Calculated properties

crystal	space group	system	theory	remark	result	measured
MgPd2Ag	C2/m	-	r2SCAN+D3(BJ)	-	density of states within about 0.4 eV of the Fermi energy 0.276 states/eV per atom	-
hexagonal Ta₄SiC₂Sb	No. 187	-	rSCAN	doubtful: it includes the strain energy of another functional's geometry	ΔHf -0.49 eV/atom	-
D019 SnNi₃	-	+1.6% equibiaxial strain in (0001)	LDA	-	volume 12.3 Å3/atom	unstrained SnNi3 (P63/mmc): volume 12.89 Å³/atom (diffraction)
ZrGa2Si	P4/mmm	-	MS-B86bl	doubtful	average Fermi velocity 5.912 10⁵ m/s	-
rhombohedral CdBaS₂	No. 166	-	SCAN	-	calculated band gap 2.47 eV	-
rhombohedral CdPbSTe	No. 160	-	HSE	-	calculated band gap 1.17 eV	-
TiIr7	Fm-3m	+1% biaxial strain in the (001) plane	OFR2	-	density of states within about 0.2 eV of the Fermi energy 0.627 states/eV per atom; E_strain 5.067 meV atom⁻¹; direction-averaged in-plane stress σip (positive for tension) 5.857 GPa	-
tetragonal Ni₂RhSc	No. 123	-	GGA-PBEsol	-	density of states within about 0.4 eV of the Fermi energy 1.093 states/eV per atom; spin polarisation in the vicinity of the Fermi level -14.99 %; largest atomic spin magnetic moment 0.305 Bohr magnetons	-